DFT results

Task: estimate the DFT (PBEsol) result for MoN (molybdenum mononitride) (space group No. 194) (+1.6% (0001) biaxial strain, out-of-plane dimension fixed).
Answer: mean distance to the nearest neighbour 2.166 Å, shortest distance from N to its first shell of neighbours 2.151 Å and longest distance from N to its first shell of neighbours 2.210 Å

Q: What does PBE+U give for FeZrO3 (space group No. 161)?
A: The largest spin moment on one atom is 3.736 μB.

Task: estimate the DFT-LDA result for Hf4Ta (space group P-3m1) (at 0.5 GPa).
Answer: lattice constant a 3.057 Å, lattice constant c 24.77 Å, density 14.83 g/cm³, mean distance to the nearest neighbour 3.018 Å and mean distance from the Ta site to its 12 nearest neighbours 3.008 Å

Q: What does WC give for NiO (space group R-3m)?
A: The computed band gap is 0.81 eV.
In experiments on it, the band gap is 4.0 eV (powder, O K-edge x-ray emission and absorption).

Task: estimate the DFT (r2SCAN) result for RbPt2S3 (space group R-3m).
Answer: density 6.468 g/cm³, mean distance to the nearest neighbour 2.531 Å, lattice constant a 7.099 Å, lattice constant c 20.18 Å and mean distance from the Rb site to its 6 nearest neighbours 3.466 Å

Task: estimate the PBE+D3(BJ) result for BiSbS2 (space group No. 156).
Answer: density 6.284 g/cm³, mean distance to the nearest neighbour 2.779 Å, lattice constant a 3.984 Å, lattice constant c 22.77 Å and mean distance from the S site to its first shell of neighbours 2.828 Å

Task: estimate the DFT (PBE) result for AuCuSnSb (space group No. 156) (constrained to the AuCuSnBi lattice).
Answer: resistivity times mean free path, ρλ (along c) 14.38 10⁻¹⁶ Ω m²

Q: What does DFT (PBEsol) give for Cu2GaAlO4 (space group No. 164)?
A: The electron effective mass is 0.54 electron masses.

Q: What does PET-OMat-S (machine-learned potential) give for Cu9In2Sn (space group No. 164)?
A: The volume is 14.4 Å³ per atom.

Q: What does DFT (PBE) give for Cd3ZnS2Se2 (space group No. 6)?
A: The hole mass (harmonic mean over directions) is 0.233 m_e.

Task: estimate the DFT (PBEsol) result for Sc2Fe17C3 (space group No. 166) (+1.2% strain applied along the [0001] axis).
Answer: computed band gap 0.00 eV

Q: What does DFT (PBEsol) give for Nb2CuAl (space group Pmmm) (+0.5% biaxial strain in the (001) plane) (remark: doubtful)?
A: The mean Fermi velocity is 3.547 10⁵ m/s.